Simulation summary

| Formula | Space group | Case | observed | Theory | Remark | Result |
|---|---|---|---|---|---|---|
| trigonal InBNP | P3m1 | - | - | GGA-PBE | - | C44 47.99 GPa |
| orthorhombic Gd3Ag2ZnGa8 | Immm | - | - | PBE+U | - | magnetization M 1.6 μB/atom |
| rhombohedral K3CO3F | R-3c | (10-10) plane strained biaxially by -1% | unstrained K3CO3F (R-3c): volume 16.27 Å³/atom (diffraction) | GGA-PBE | - | cell volume per atom 17 Å³ per atom |
| orthorhombic TiW2ZrSi4 | Pmm2 | - | - | PET-MAD-S 1.6 (machine-learned potential) | doubtful: it relaxed to a cell whose proportions differ from the given one's by over 8% | lowest q = 0 optical phonon frequency ν_opt (minus sign if imaginary) 77.65 1/cm |
| trigonal MoRuN2 | P3m1 | at 10 gigapascals | - | GGA-PBEsol | - | cell volume per atom 10 Å³ per atom |
| rhombohedral CdPbSSe | R3m | in the unit cell of CdHgSSe | - | HSE | - | calculated smallest valence-to-conduction band gap at the same k-point 2.173 eV |
| Cu2ZnSnS4 | I-4 | - | volume 20.02 Å³/atom (293 K, diffraction) | GGA-PBE | - | cell volume per atom 20 Å³ per atom |
| monoclinic InAl7N8 | Cm | in the unit cell of GaAl7N8 | - | GGA-PBEsol | - | mean NN distance 1.877 Å; mean In-site bond distance (CN = 4) 2.076 Å |
| monoclinic dicesium mercury tetrabromide (Cs2HgBr4) | P2_1 | in the unit cell of Cs2HgI4 | - | LDA | - | orientationally averaged effective hole mass (harmonic average) 1.263 m_e |
| cubic lanthanum orthochromite | - | - | LaCrO3 (Pnma): ordered moment 2.8 μB (for Cr, give or take 0.2) | optB86b-vdW | not the ground state | max. atomic spin moment m_s 2.633 μB |
| trigonal EuGeN2 | P3m1 | (0001) plane strained biaxially by -1% | - | PET-OMat-S (machine-learned potential) | - | total energy per atom referenced to zero strain 0.629 meV atom⁻¹; mean in-plane stress σ_∥ (positive = tensile) -0.620 GPa |
| rhombohedral W3Mo3Co7 | R3m | in the unit cell of Nb3Mo3Co7 | - | GGA-PBEsol | - | magnetization M 0.1 μB/atom |
| trigonal MnFe2Ni9 | P-3m1 | (0001) plane strained biaxially by +4.5% | - | GGA-PBE | - | cell volume per atom 12 Å³ per atom |
| rhombohedral zirconium orthogermanate (ZrGeO4) | R-3m | +1.2% [1-100]/[0001] shear strain | - | GGA-PBEsol | - | effective mass of electrons 0.80 m_e |
| Mg2Co3Pt3C2 | P-4m2 | - | - | MACE-MPA-0 (machine-learned potential) | without LO-TO splitting | highest optical phonon frequency at Γ 577 1/cm |
| tetragonal TaNiAl2 | I4/mmm | - | - | GGA-PBEsol | - | theoretical density 8.425 g/cm³; mean NN distance 2.723 Å; unit cell dimension a 3.851 Å; lattice constant c 7.803 Å; mean Al-site bond distance (CN = 12) 2.735 Å |